Computed values

AuAg$_{2}$Sn (P$\bar{6}$m2) was studied in SevenNet-l3i5 (machine-learned potential), where its C11 equals 51.26 GPa, its C12 equals 84.79 GPa, its C13 equals 46.69 GPa, its C33 equals 89.32 GPa and its C44 equals 16.11 GPa. Pd$_{4}$GeSi (P$\bar{6}$m2) was studied in SevenNet-0 (machine-learned potential), where its C11 equals 143.9 GPa, its C12 equals 245.7 GPa, its C13 equals 130.9 GPa, its C33 equals 219.1 GPa and its C44 equals 26.64 GPa. TiCu (P$\bar{6}$m2) was studied in SevenNet-l3i5 (machine-learned potential), where its C11 equals 95.30 GPa, its C12 equals 118.2 GPa, its C13 equals 91.31 GPa, its C33 equals 162.0 GPa and its C44 equals 34.66 GPa. BaBeSe$_{2}$ (P3m1) was studied in PET-OMat-S+D3(BJ) (machine-learned potential), where its C11 equals 34.13 GPa, its C12 equals 25.85 GPa, its C13 equals 26.66 GPa, its C33 equals 114.3 GPa and its C44 equals -114.6 GPa. t-ZrO$_{2}$ was studied in PBE (remark: doubtful), where its C11 equals 337.5 GPa. zinc-blende PbTe (F-43m) was studied in SevenNet-l3i5 (machine-learned potential) (remark: doubtful: the cell is unstable against strain in DFT), where its C11 equals 24.55 GPa, its C12 equals 22.74 GPa and its C44 equals -3.95 GPa. Within PET-OMat-S (machine-learned potential), V$_{2}$C (Fd$\bar{3}$m) (using the Ti$_{2}$C cell parameters) is found to have a C11 of 49.15 GPa, a C12 of 53.37 GPa and a C44 of 61.25 GPa. Ni$_{2}$Co$_{3}$Al$_{3}$ (P4mm) was studied in MACE-MPA-0 (machine-learned potential), where its C11 equals 158.5 GPa, its C12 equals 170.5 GPa, its C13 equals 146.5 GPa, its C33 equals 209.3 GPa and its C44 equals 113.0 GPa. Within PET-OMAD-S (machine-learned potential), CaHg$_{2}$Bi$_{2}$ (P$\bar{3}$m1) is found to have a C11 of 64.76 GPa, a C12 of 43.53 GPa, a C13 of 28.98 GPa, a C33 of 45.17 GPa and a C44 of 0.60 GPa. Nb (Fm-3m) was studied in PW91 (remark: doubtful: the cell is unstable against strain in DFT), where its C11 equals -16.44 GPa, its C12 equals 253.9 GPa and its C44 equals -55.92 GPa. Within PET-OMat-S (machine-learned potential), TiTlAlAs$_{2}$ (P$\bar{4}$m2) is found to have a C11 of 46.84 GPa, a C12 of 32.44 GPa, a C13 of 16.03 GPa, a C33 of 37.79 GPa and a C44 of -6.21 GPa. Within PBE, tetragonal CaO$_{2}$ (I4/mmm) (remark: doubtful: the cell is unstable against strain in DFT) is found to have a C11 of 216.8 GPa, a C12 of 57.18 GPa, a C13 of 31.07 GPa, a C33 of 37.86 GPa and a C44 of -180.2 GPa. Ag$_{4}$InGe (P$\bar{6}$m2) was studied in PET-MAD-S 1.6 (machine-learned potential), where its C11 equals 94.58 GPa, its C12 equals 92.89 GPa, its C13 equals 49.23 GPa, its C33 equals 139.0 GPa and its C44 equals -0.64 GPa. cuprite Cu$_{2}$O was studied in PBEsol (remark: doubtful), where its C11 equals 140.0 GPa, its C12 equals 125.1 GPa, its Poisson's ratio (Voigt–Reuss–Hill average) equals 0.478, its longitudinal sound speed in the polycrystalline material equals 4.686 km s⁻¹, its isotropic aggregate V$_{S}$ equals 0.954 km s⁻¹ and its elastic-constant Debye temperature T$_{D}$ equals 139.3 K. Experimentally, Cu2O (Pn-3m) has a C11 of 116.5 GPa (pulse-echo), a C12 of 105 GPa (cuprite, simple cubic, quoted earlier experiment), a Poisson's ratio of 0.454 (single crystal, ultrasonic), a longitudinal speed of sound of 4.5 km/s (single crystal) and a Debye temperature of 182 K (298 K, from Debye-Waller factor, using heavy-atom mass only, X-ray diffraction). PtSeS (P$\bar{3}$m1) (using the HfSeS cell parameters) was studied in PBE+D3(BJ), where its C11 equals 132.5 GPa, its C12 equals 33.46 GPa, its C13 equals 0.64 GPa, its C33 equals -3.54 GPa and its C44 equals 3.05 GPa. Within SevenNet-l3i5 (machine-learned potential), Au$_{4}$Co$_{5}$Sn$_{3}$ (P3m1) is found to have a C11 of 124.9 GPa, a C12 of 208.3 GPa, a C13 of 72.99 GPa, a C33 of 42.22 GPa and a C44 of -1.01 GPa. Within PBEsol, rock-salt ZnO (remark: doubtful) is found to have a C11 of 257.4 GPa. Within AM05, Ta (Fm-3m) (remark: doubtful: the cell is unstable against strain in DFT) is found to have a C11 of 108.4 GPa, a C12 of 248.3 GPa and a C44 of 58.22 GPa. Within PET-MAD-S 1.6 (machine-learned potential), CuNbP$_{2}$ (R$\bar{3}$m) (remark: doubtful: it relaxed to a cell whose proportions differ from the given one's by over 8%) is found to have a C11 of 165.4 GPa, a C12 of 83.48 GPa, a C13 of 118.6 GPa, a C33 of 169.6 GPa and a C44 of -11.34 GPa. VPd$_{2}$Pb (Fm$\bar{3}$m) was studied in PET-OMat-S (machine-learned potential) (remark: not the ground state), where its C11 equals 103.0 GPa, its C12 equals 124.8 GPa and its C44 equals 44.79 GPa. Within PET-OMat-S (machine-learned potential), Fe$_{4}$CoPtNi$_{2}$ (P4mm) is found to have a C11 of 130.3 GPa, a C12 of 208.2 GPa, a C13 of 132.7 GPa, a C33 of 257.6 GPa and a C44 of 91.77 GPa. Within CHGNet 0.3.0 (machine-learned potential), hexagonal Na$_{3}$Sb (P6$_{3}$/mmc) is found to have a C11 of 16.41 GPa, a C12 of 21.89 GPa, a C13 of 3.05 GPa, a C33 of 22.00 GPa and a C44 of 2.07 GPa. In$_{2}$GaNAs$_{2}$ (P3m1) was studied in r2SCAN (remark: doubtful: the cell is unstable against strain in DFT), where its C11 equals 36.91 GPa, its C12 equals 120.0 GPa, its C13 equals 44.70 GPa, its C33 equals 158.3 GPa and its C44 equals 26.27 GPa. Na$_{3}$N (P6$_{3}$/mmc) was studied in PBEsol (remark: doubtful: the cell is unstable against strain in DFT), where its C11 equals 35.40 GPa, its C12 equals 41.70 GPa, its C13 equals 14.73 GPa, its C33 equals 81.60 GPa, its C44 equals 12.08 GPa and its Hill shear modulus equals 10.82 GPa. MgZn$_{4}$SnO$_{6}$ (P3m1) was studied in MACE-MPA-0 (machine-learned potential), where its C11 equals 151.9 GPa, its C12 equals 83.48 GPa, its C13 equals 62.48 GPa, its C33 equals 157.0 GPa and its C44 equals -152.9 GPa. Within MACE-MPA-0 (machine-learned potential), LaAgOTe (P3m1) is found to have a C11 of 66.98 GPa, a C12 of 65.35 GPa, a C13 of 30.14 GPa, a C33 of 91.16 GPa and a C44 of -28.72 GPa. Cs$_{2}$AgAlH$_{6}$ (Fm$\bar{3}$m) was studied in SevenNet-l3i5 (machine-learned potential) (remark: doubtful: the cell is unstable against strain in DFT), where its C11 equals 0.05 GPa, its C12 equals 45.12 GPa and its C44 equals 21.56 GPa. Within PBEsol, Pt$_{2}$MnGa (Fm$\bar{3}$m) (remark: doubtful: the cell is unstable against strain in DFT) is found to have a C11 of 153.2 GPa, a C12 of 224.6 GPa and a C44 of 81.80 GPa. Cs$_{5}$SeCl$_{3}$ (P$\bar{6}$2m) was studied in MACE-MPA-0+D3(BJ) (machine-learned potential), where its C11 equals 17.42 GPa, its C12 equals 16.87 GPa, its C13 equals 6.16 GPa, its C33 equals 23.86 GPa and its C44 equals -5.16 GPa. InAg2BiSb2 (R3m) was studied in PET-OMat-S (machine-learned potential), where its C11 equals 51.39 GPa, its C12 equals 44.08 GPa, its C13 equals 42.56 GPa, its C33 equals 51.09 GPa and its C44 equals 3.52 GPa. SbAlP$_{2}$ (R3m) was studied in PBE, where its C11 equals 96.00 GPa, its C12 equals 33.88 GPa, its C13 equals 8.22 GPa, its C33 equals 24.61 GPa and its C44 equals -9.30 GPa. TiWCoAl$_{5}$ (P4/mmm) was studied in SevenNet-l3i5 (machine-learned potential), where its C11 equals 170.8 GPa, its C12 equals 177.4 GPa, its C13 equals 98.04 GPa, its C33 equals 199.3 GPa and its C44 equals 56.26 GPa.